As measured, Ni3S4 (Fd-3m) has a volume of 16.05 Å³/atom (diffraction).
Q: What does LDA give for spinel trinickel tetrasulfide?
A: The atomic volume is 14 Å³ per atom.

As measured, B6O (R-3m) has a volume of 7.34 Å³/atom (diffraction).
Task: estimate the r2SCAN result for boron suboxide (B6O) (space group R-3m).
Answer: atomic volume 7 Å³ per atom

Measurements on InRbS2 (C2/c) find a volume of 29.33 Å³/atom (diffraction).
Task: estimate the r²SCAN+D4 result for InRbS2 (space group C2/c).
Answer: atomic volume 30 Å³ per atom

Experimentally, USi2 (I41/amd) has a volume of 18.14 Å³/atom (diffraction).
Q: What does revPBE give for USi2 (space group I41/amd)?
A: The atomic volume is 18 Å³ per atom.

Q: What does rVV10 give for Mo3Sb7 (space group Im-3m)?
A: The atomic volume is 23 Å³ per atom.

Experimentally, Cl7Nb3Se5 (P21/m) has a volume of 24.81 Å³/atom (diffraction).
Q: What does r²SCAN+D3 give for Cl7Nb3Se5 (space group P2_1/m)?
A: The atomic volume is 25 Å³ per atom.

Q: What does r²SCAN, at 300 K with vibrations give for chromium germanium carbide MAX phase (space group P6_3/mmc)?
A: The atomic volume is 12 Å³ per atom.

Task: estimate the HSEsol result for CdS4Sc2 thiospinel.
Answer: atomic volume 22 Å³ per atom

Q: What does PBE0 give for Ge3Lu5 (space group P6_3/mcm)?
A: The atomic volume is 23 Å³ per atom.

Experimentally, KBH4 (P42/nmc) has a volume of 12.01 Å³/atom (diffraction).
Task: estimate the PBEsol result for potassium tetrahydroborate (KBH4) (space group P4_2/nmc).
Answer: atomic volume 12 Å³ per atom

When MnCO3 (R-3c) is measured, the volume is 10.32 Å³/atom (diffraction).
Task: estimate the LAK result for rhodochrosite (MnCO3) (space group R-3c).
Answer: atomic volume 10 Å³ per atom

When Sr2YNbO6 (P21/c) is measured, the volume is 14.05 Å³/atom (293 K, diffraction).
Task: estimate the PBEsol result for Sr2YNbO6 (space group P21/c).
Answer: atomic volume 14 Å³ per atom

Measurements on AlO8Te2V (P21/c) find a volume of 13.05 Å³/atom (298 K, diffraction).
Q: What does PBE+U give for AlO8Te2V (space group P2_1/c)?
A: The atomic volume is 14 Å³ per atom.

In experiments on InBr3 (C2/m), the volume is 30.33 Å³/atom (diffraction).
Q: What does PBEsol give for indium(III) bromide (InBr3) (space group C2/m)?
A: The atomic volume is 33 Å³ per atom.

As measured, Fe2As (P4/nmm) has a volume of 13.10 Å³/atom (diffraction).
Task: estimate the r²SCANh result for diiron arsenide (Fe2As) (space group P4/nmm).
Answer: atomic volume 14 Å³ per atom

When CuInO2 (R-3m) is measured, the volume is 13.60 Å³/atom (diffraction).
Task: estimate the PBE+D3 result for delafossite CuInO2 (space group R-3m).
Answer: atomic volume 14 Å³ per atom